DFT results

[PET-MAD-S 1.6+D3(BJ) (machine-learned potential)] bcc tellurium hexafluoride: volume = 17.7 Å³/atom
[DFT (LDA)] spinel magnesium indium selenide: volume = 25.6 Å³/atom
[DFT-PBEsol] GaAl4As3Bi2 (R3m): volume = 26.2 Å³/atom
[DFT (r2SCAN)] MgHgO2 (R-3m), at 16 GPa: volume = 11.8 Å³/atom
[BEEF-vdW] LaPdZnGe2 (I-4m2), +2% biaxial strain in the (110) plane: volume = 20.5 Å³/atom
[r2SCAN+rVV10] BaAg2PtSi (I4mm): volume = 21.7 Å³/atom
[DFT (LDA)] ScAlPAs (R3m), +1% biaxial strain in the (11-20) plane: volume = 23.7 Å³/atom
[DFT (r2SCAN)] KMgTeI (P3m1): volume = 38.2 Å³/atom
[DFT (r2SCAN)] Al3P2As (Cm): volume = 21.3 Å³/atom
[hybrid DFT (HSE06)] MoTaNbC3 (P-3m1): volume = 10.7 Å³/atom
[DFT (LDA)] InGa5PSb5 (Pmm2): volume = 27.3 Å³/atom
[DFT-PBEsol] Cd4SnSb (P4/mmm): volume = 26.7 Å³/atom
[HSE03] ScInS2 (R3m): volume = 22.8 Å³/atom
[DFT (r2SCAN)] PdAl2 (Fm-3m): volume = 17.1 Å³/atom
[PET-OMAD-S (machine-learned potential)] Cs2BaCd2Se4 (C2/m): volume = 34.1 Å³/atom
[PET-MAD-S 1.6 (machine-learned potential)] ZnHfF6 (Fm-3m): volume = 16.2 Å³/atom
[BEEF-vdW] MgLuNO (Pmma): volume = 14.1 Å³/atom
[optPBE-vdW] PSe2 (C2): volume = 27.9 Å³/atom
[DFT (r2SCAN)] L12 TaCo3: volume = 11.7 Å³/atom; vs measured: volume = 12.36 Å³/atom (diffraction)
[EAM (force field)] Ta7Mo (P4/mmm): volume = 17.6 Å³/atom
[DFT (r2SCAN)] CsK2LaI6 (R3): volume = 53.3 Å³/atom
[DFT-PBEsol] AuCu2Ag (Pmmm): volume = 14.1 Å³/atom
[PET-MAD-S 1.6 (machine-learned potential)] ruarsite (RuAsS) (P21/c): volume = 16.3 Å³/atom
[SevenNet-l3i5 (machine-learned potential)] BaPbZnO2Br2 (Cm): volume = 25.1 Å³/atom